We ran PBE on Nb4C3N in Fmm2 and found that its volume is 11.4 Å³/atom.

When InGaS2 in P-6m2 (at 2 GPa) is calculated with PBE+D3(BJ) (remark: without LO-TO splitting), the highest zone-center phonon is 342 cm-1.

When Mo2F5 in C2/c is calculated with PBEsol (remark: not the ground state; doubtful), the electron effective mass is 1.44 m_e.

When Co3Cu2 in P3m1 (biaxial ε∥ = +2%, (0001) plane) is calculated with PBE (remark: doubtful), the energy relative to the unstrained cell is 9.831 meV/atom.

In experiments on LaAlO3 (Pm-3m) at ambient pressure, the volume is 11.11 Å³/atom (diffraction). We ran PET-MAD-S 1.6+D3(BJ) (machine-learned potential) on lanthanum aluminate in R-3 (at 4.5 GPa) and found that its volume is 11.9 Å³/atom.

When SrPbTi2O6 in P4mm is calculated with PBEsol (remark: without LO-TO splitting), the highest zone-center phonon is 760 cm-1.

We ran LDA on SnPtS4 in C2/m (-1.5% biaxial strain in the (001) plane) (remark: doubtful) and found that its hole mass (harmonic mean over directions) is 0.540 m_e.

When 2H-WSSe in P6_3mc (biaxial ε∥ = -1%, (0001) plane) is calculated with PET-OMAD-S+D3(BJ) (machine-learned potential), the energy relative to the unstrained cell is 3.291 meV/atom and the mean in-plane stress, positive in tension is -3.050 GPa.

We ran MACE-MPA-0 (machine-learned potential) on ScPb2AsO6 in P4/mmm and found that its bulk modulus is 136 GPa.

When Zr6CN3 in R3 is calculated with MS2, the density of states within about 0.2 eV of the Fermi level is 0.609 states/eV per atom.

When TaMoS2Se2 in P-6m2 is calculated with PBE, the density of states within about 0.2 eV of the Fermi level is 0.445 states/eV per atom.

We ran PBE on DyMnSi3 in Cmmm and found that its lattice constant a is 3.925 Å, its lattice constant b is 21.90 Å and its lattice constant c is 3.969 Å.